| Compound | Space group | System | Theory | Remark | Result | measured |
|---|---|---|---|---|---|---|
| Zr2Ti2CoIrSi4 | C222 | - | MACE-MPA-0 (machine-learned potential) | - | wavenumber of the lowest-lying optical phonon at the Brillouin zone centre (negative if imaginary) 80.66 1/cm | - |
| Y2MoWO8 | C2 | - | HSE03 | - | net magnetization 0.17 μB per atom | - |
| CaHfN2 | I-42d | - | DD-RSH-CAM | - | calculated lowest direct bandgap 4.145 eV | - |
| LaRuSn3 | I4mm | - | PET-OMAD-S (machine-learned potential) | - | formation energy per atom -0.49 eV/atom | - |
| Ir3Co | Pm-3m | lattice fixed to that of Ir3Rh | r2SCAN meta-GGA | without LO-TO splitting | highest phonon wavenumber at q = 0 (without LO–TO splitting) 155 1/cm | - |
| HgZn4SSe4 | R3m | - | DFT (PBEsol) | - | calculated bandgap energy 0.20 eV | - |
| Rb2TaNbO6 | Amm2 | - | DFT (PBEsol) | - | volume 13.2 Å³ per atom | - |
| Ni3Sn-type Ni3In | - | ε_biax = +4.5% in the (11-20) plane | HISS | doubtful: the cell isn't fully relaxed | calculated bandgap energy 0.00 eV | unstrained Ni3In (P63/mmc): band gap = 0 eV (a metal, no gap) |
| YSbO3 | R3m | - | DFT (PBEsol) | - | formation energy per atom -2.43 eV/atom | - |
| CoNiP | P4/nmm | - | MACE-MPA-0 (machine-learned potential) | - | volume 11.2 Å³ per atom | - |
| MgSc2O4 | Cmcm | - | MACE-MPA-0 (machine-learned potential) | - | volume 11.2 Å³ per atom | - |
| SnBr2 | C2/m | lattice fixed to that of SnCl2 | HISS | - | calculated lowest direct bandgap 2.488 eV | unstrained SnBr2 (Pnma): band gap = 3.4 eV |
| Ta5Pt | Cmmm | - | DFT (PBEsol) | without LO-TO splitting | highest phonon wavenumber at q = 0 (without LO–TO splitting) 189 1/cm | - |
| beta-Si3N4 | - | - | PET-MAD-S 1.6 (machine-learned potential) | - | formation energy per atom -1.31 eV/atom | formation enthalpy = -828 kJ/mol (powder, 298.15 K, fluorine combustion calorimetry) |
| K2ScBiTe4 | P2/m | - | r2SCAN meta-GGA | doubtful | m_e* 0.81 m_0 | - |
| CsAuTeSe2 | C2/c | - | r2SCAN meta-GGA | - | mean clamped-ion dielectric constant 6.216; zero-frequency electronic refractive index (directional average) 2.493 | - |
| Mg5ZnTe6 | P-31m | +1% uniaxial strain along [0001] | PET-MAD-S 1.6 (machine-learned potential) | - | wavenumber of the lowest-lying optical phonon at the Brillouin zone centre (negative if imaginary) 43.16 1/cm | - |
| BaSrH3I | C2/m | - | HSE06 hybrid DFT | - | calculated bandgap energy 2.97 eV | - |
| Al4TeSe2S | Pm | - | rev-vdW-DF2 | - | calculated bandgap energy 1.13 eV | - |
| BaPb3F8 | Pm-3m | - | HSE06 hybrid DFT | - | calculated bandgap energy 5.90 eV | - |
| NaSbW2O8 | I-4 | - | DFT (PBEsol) | - | hole conductivity effective mass (directional harmonic mean) 1.208 m_0 | - |
| Ta2Co3Cu | R-3m | +2.25% shear strain between [0001] and [1-100] | r2SCAN+rVV10 | - | average DOS within approximately ±0.2 eV of the Fermi level 0.889 states/eV per atom; strain energy E_s 2.180 meV atom⁻¹; shear stress 2.506 GPa | - |
| CaMg7O8 | P3m1 | - | r2SCAN meta-GGA | - | c13 96.29 GPa; c33 103.5 GPa; c44 60.36 GPa; isotropic Poisson ratio (VRH) 0.342; longitudinal wave velocity of the polycrystalline aggregate 7.569 km s⁻¹; transverse sound velocity v_t of the polycrystalline aggregate 3.708 km s⁻¹ | - |
| Ga7P2As2Sb3 | I-4m2 | - | PET-MAD-S 1.6 (machine-learned potential) | - | volume 24.5 Å³ per atom | - |